Crystal  Symmetry  Case  Method  Remark  Result  experiment
TaTi2O6  P-31m  -  PBEsol+SOC  -  electronic DOS in a window of about ±0.2 eV centered on the Fermi energy 0.614 states/eV per atom; largest on-site spin moment 0.227 μB; maximum absolute site-resolved orbital moment m<sub>orb</sub> 0.019 μB  -
Ru5Al6  C2/m  neutral Ru vacancy (site 3 of 3), 33-atom cell  r2SCAN  -  electronic DOS in a window of about ±0.4 eV centered on the Fermi energy 0.565 states/eV per atom  -
SrCaAuAl(110) surface  #38  t<sub>film</sub> = 10.9 Å  r2SCAN  -  surface formation energy 0.66 J m⁻²  -
WVO<sub>4</sub>  #31  -  PBEsol  -  electronic DOS in a window of about ±0.4 eV centered on the Fermi energy 0.463 states/eV per atom; spin polarisation of the electronic states near the Fermi level 34.45 %; largest on-site spin moment 1.152 μB  -
ordered SrSe<sub>0.8</sub>Te<sub>0.2</sub>  #87  -  r2SCAN  doubtful  electron effective mass 0.39 m_e  -
ordered NbW<sub>0.5</sub>Mo<sub>0.5</sub>  #123  neutral tungsten antisite on the molybdenum site, 32-atom supercell, referenced to the pure elements  r2SCAN+SOC  -  E<sub>f</sub> 0.23 eV  -
Rh<sub>3</sub>Ni<sub>4</sub>  -  (001) surface slab, approximately 12 Å thick, {100} in cubic notation, with iridium replacing the outermost rhodium  LDA  -  calculated band gap E<sub>g</sub> 0.00 eV  -
ZrSiC<sub>2</sub>  #156  neutral lithium interstitial defect, 36-atom supercell, referenced to the pure elements  r2SCAN-L  doubtful: it includes the strain energy of another functional's geometry  E<sub>f</sub> 0.66 eV  -
TiRuIrAl  -  (110) film, about 11 Å thick, with Ga for the outermost Al  SG4  -  electronic DOS in a window of about ±0.2 eV centered on the Fermi energy 0.489 states/eV per atom  -
InAl3B2As6  P1  Si substituting for B (site 1 of 2), 1 in 4  AM05  doubtful  M<sub>tot</sub> per cell 0.000 μB; largest on-site spin moment 0.000 μB  -
HMnNiO<sub>3</sub>  #36  substitutional aluminum on the manganese site, site fraction 1/4  r2SCAN  -  energy of substitution -2.65 eV  -
CaHI  #129  -  r2SCAN+D3(BJ)  -  mean atomic volume 23.4 Å^3/atom  volume = 24.70 Å³/atom (diffraction)
PdRuF<sub>6</sub>  #148  -  PBEsol  -  shear modulus (VRH average) 22.32 GPa; modulus of elasticity (Hill average) 55.61 GPa; elastic stiffness coefficient c<sub>11</sub> 57.55 GPa; elastic stiffness coefficient c<sub>12</sub> 11.73 GPa; elastic stiffness coefficient c<sub>13</sub> 32.43 GPa; elastic stiffness coefficient c<sub>33</sub> 77.04 GPa  -
Ti<sub>2</sub>NbPd(110) surface  #123  t<sub>film</sub> = 4.5 Å  SOGGA  doubtful: it includes the strain energy of another functional's geometry  surface formation energy 2.22 J m⁻²  -
ZrAu<sub>2</sub>Ga(110) surface  #225  t<sub>film</sub> = 9.3 Å  GAM  -  electronic DOS in a window of about ±0.2 eV centered on the Fermi energy 0.653 states/eV per atom  -
Rb<sub>2</sub>LiInF<sub>6</sub>  #225  substitutional barium on the rubidium site, site fraction 1/8  r2SCAN+rVV10  doubtful  M<sub>tot</sub> per cell 0.000 μB; largest on-site spin moment 0.000 μB  -
Ti4NbMo3C4  R3m  neutral Nb-on-Mo antisite, 24-atom cell  HISS  -  electronic DOS in a window of about ±0.4 eV centered on the Fermi energy 0.541 states/eV per atom  -
Hf4ZrS8Te2  -  sheet  HSE06  -  ionization potential 5.53 eV  -
Y<sub>4</sub>CS<sub>3</sub>(100) surface  #139  t<sub>film</sub> = 10.8 Å  r2SCAN  -  calculated band gap E<sub>g</sub> 0.00 eV  -
ScNb<sub>2</sub>B<sub>4</sub>(100) surface  #71  t<sub>film</sub> = 7.8 Å  HSE06  -  WF 3.89 eV  -
Hf<sub>2</sub>Te<sub>3</sub>(10-10) surface  #148  t<sub>film</sub> = 7.9 Å  HSE06  -  calculated band gap E<sub>g</sub> 0.00 eV  -
ilmenite-type CdTiO<sub>3</sub>  -  -  HSE06  -  mean atomic volume 11.9 Å^3/atom  volume = 11.85 Å³/atom (diffraction)
PtTe<sub>2</sub>  #186  nanosheet, 2L  LDA  -  WF 4.48 eV  PtTe2 (1T, P-3m1): work function = 4.65 eV (single crystal, (001) face, ultraviolet photoelectron spectroscopy)
Na<sub>2</sub>YScSe<sub>4</sub>  #10  -  PET-OMat-S (machine-learned potential)  -  mean atomic volume 24.8 Å^3/atom  -
rock-salt CdSe  -  substitutional niobium on the cadmium site, site fraction 1/16  SG4  -  electronic DOS in a window of about ±0.4 eV centered on the Fermi energy 0.280 states/eV per atom  -
Mg<sub>6</sub>Pd<sub>5</sub>Sn(010) surface  #71  t<sub>film</sub> = 10.0 Å  r2SCAN+D3(BJ)-ATM  -  surface formation energy 1.33 J m⁻²  -
MnAl<sub>2</sub>Ga  #136  -  PBEsol  -  electronic DOS in a window of about ±0.4 eV centered on the Fermi energy 0.386 states/eV per atom; spin polarisation of the electronic states near the Fermi level 31.02 %; largest on-site spin moment 0.960 μB  -
SnPtSe4  C2/m  -  optB88-vdW  -  calculated widest gap in the density of states around E<sub>F</sub> 0.399 eV; calculated highest occupied to lowest unoccupied eigenvalue gap 0.399 eV  -
Hf<sub>5</sub>Si<sub>3</sub>  #193  -  AM05  -  electronic DOS in a window of about ±0.4 eV centered on the Fermi energy 0.493 states/eV per atom  -
Mg<sub>2</sub>NbIn  #123  -  r2SCAN  -  electronic DOS in a window of about ±0.4 eV centered on the Fermi energy 0.360 states/eV per atom  -
Al<sub>2</sub>Cu(010) surface  #11  t<sub>film</sub> = 9.7 Å  BEEF-vdW  -  calculated band gap E<sub>g</sub> 0.00 eV  bulk Al2Cu (Al2Cu type, I4/mcm): band gap = 0 eV (a metal, no gap)
Ti2NbSn  Ama2  (110) surface, 10.7 Å film  HSE06  doubtful: it includes the strain energy of another functional's geometry  surface formation energy 1.80 J m⁻²  -